Hf2BiN in P63/mmc
functional: optB88-vdW
energy of formation: -0.90 eV per atom

monoclinic La2C2N4ClF in Pm, no. 6
functional: DFT (PBEsol)
volume: 14.9 Å³ per atom

monoclinic KTlTeSe4 in Cm, no. 8
functional: DFT (PBEsol)
calculated smallest direct gap: 0.645 eV

GaAl3N3P in Amm2
functional: r2SCAN meta-GGA
energy of formation: -0.93 eV per atom

cubic LaCu4In in F-43m, no. 216, -2% isotropic strain within the (001) plane
functional: HSE06 hybrid DFT
volume: 16.8 Å³ per atom

trigonal W2Nb2CN in P3m1, no. 156
functional: optB86b-vdW
volume: 13.2 Å³ per atom

tetragonal Sr2HgO3 in I4/mmm, no. 139
functional: HSE06 hybrid DFT
remark: doubtful: two programs disagree under PBEsol
calculated band gap: 1.36 eV

tetragonal CsLi2Cl3 in P-4m2, no. 115
functional: HSE06 hybrid DFT
volume: 25.6 Å³ per atom

MgSnO2 in I4mm, +0.5% biaxial strain in the (100) plane
functional: PET-OMat-S+D3(BJ) (machine-learned potential)
remark: without LO-TO splitting
top optical phonon: 568 cm⁻¹

orthorhombic YRhPt in Imma, no. 74, keeping the LaRhPt lattice
functional: HSE06 hybrid DFT
density of states within about 0.2 eV of the Fermi level: 0.764 states/eV per atom

orthorhombic Lu3ScSe3O4 in Amm2, no. 38
functional: SevenNet-l3i5 (machine-learned potential)
bulk modulus: 83 GPa

CrMn2Ni in Fm-3m, +3.6% biaxial strain in the (001) plane
functional: MEAM (force field)
energy relative to the unstrained cell: 10.41 meV/atom
mean in-plane stress, positive in tension: 4.499 GPa

trigonal CaSnSeO6 in P312, no. 149
functional: DFT (PBEsol)
remark: without LO-TO splitting
top optical phonon: 661 cm⁻¹

cubic NaMoIn2F6 in Fm-3m, no. 225
functional: HSE06 hybrid DFT
calculated band gap: 2.59 eV

cubic antiperovskite Sr3GeO
functional: r2SCAN meta-GGA
lattice constant a: 5.044 Å
density: 4.547 g/cm³
mean distance to the nearest neighbour: 2.731 Å
mean distance from Ge to its 12 nearest neighbours: 3.567 Å

trigonal HfZrTiTe6 in P312, no. 149
functional: HSE06+D3(BJ)
volume: 26.8 Å³ per atom

orthorhombic Ti2NbMoN2 in Imm2, no. 44
functional: r2SCAN meta-GGA
energy of formation: -1.02 eV per atom

cubic ScCo2Sn in Fm-3m, no. 225, at p = 15 GPa
functional: DFT (PBEsol)
density of states within about 0.2 eV of the Fermi level: 0.389 states/eV per atom
mean Fermi velocity: 3.884 10⁵ m/s
spin polarisation near the Fermi level: 66.42 %
largest spin moment on one atom: 0.588 μB
experiment: ScCo2Sn (Fm-3m) at ambient pressure: ordered moment 0.55 μB (for Co, magnetization at 5 K)

TiIn3 in I4/mmm
functional: optB88-vdW
volume: 21.8 Å³ per atom

orthorhombic TaMoZnPt in Pmmm, no. 47
functional: HSE06 hybrid DFT
remark: doubtful: it includes the strain energy of another functional's geometry
energy of formation: -0.31 eV per atom

ZrMnCoGe in F-43m, +3% biaxial strain in the (001) plane
functional: rev-vdW-DF2
remark: without LO-TO splitting
top optical phonon: 242 cm⁻¹

orthorhombic Zn2GeO4 in Imma, no. 74
functional: N12
volume: 10.4 Å³ per atom
experiment: Zn2GeO4 (R-3): volume 13.41 Å³/atom (diffraction)

monoclinic HgZnSe2 in Cm, no. 8
functional: r2SCAN meta-GGA
remark: without LO-TO splitting
top optical phonon: 212 cm⁻¹

YNb2Ge2 in I4/mmm
functional: HSE12s
volume: 19.4 Å³ per atom

tetragonal Mg5S4Te in I-4m2, no. 119
functional: r2SCAN meta-GGA
elastic constant C13: 47.34 GPa
elastic constant C33: 62.50 GPa
elastic constant C44: 26.57 GPa
Poisson's ratio (Hill average): 0.345
longitudinal speed of sound in a polycrystal: 5.575 km/s
transverse speed of sound in a polycrystal: 2.712 km/s

Ti2AlSn in I-4m2
functional: optPBE-vdW
remark: without LO-TO splitting
top optical phonon: 298 cm⁻¹

rhombohedral KAcTe2 in R-3m, no. 166
functional: r2SCAN meta-GGA
lattice constant a: 4.850 Å
lattice constant c: 24.59 Å
density: 5.184 g/cm³
mean distance to the nearest neighbour: 3.414 Å
mean distance from K to its 6 nearest neighbours: 3.595 Å

monoclinic SiP in C2/m, no. 12, [010] axis strained uniaxially by +1.5%
functional: HSE06+D3(BJ)
lowest optical phonon at the zone centre (negative if imaginary): 101.2 cm⁻¹

ilmenite-type CaPbO3 in R-3
functional: r2SCAN+rVV10
mean electron mass: 0.37 electron masses

Hg3ZnSe2STe in Cm
functional: DFT (PBEsol)
shear modulus (Hill average): 15.96 GPa
Young's modulus (Hill average): 43.45 GPa
highest zone-centre vibration of the computed cell: 268.5 cm⁻¹
energy of mixing from Hg3ZnS3Te and Hg3ZnSe3Te in the R3m structure: 2.206 meV/atom
Poisson's ratio (Hill average): 0.362
longitudinal speed of sound in a polycrystal: 3.147 km/s

cubic Zn4PbGeO8 in F-43m, no. 216
functional: PET-MAD-S 1.6 (machine-learned potential)
shear modulus (Hill average): 45.50 GPa
Young's modulus (Hill average): 124.8 GPa
elastic constant C11: 198.4 GPa
elastic constant C12: 144.8 GPa
elastic constant C44: 64.92 GPa
Poisson's ratio (Hill average): 0.372

1T-TiTe2 in P-3m1, +4.5% shear strain between [1-100] and [11-20]
functional: r2SCAN+D3(BJ)-ATM
calculated band gap: 0.00 eV
experiment: unstrained TiTe2 (P-3m1): band gap 0 eV (metallic, no gap)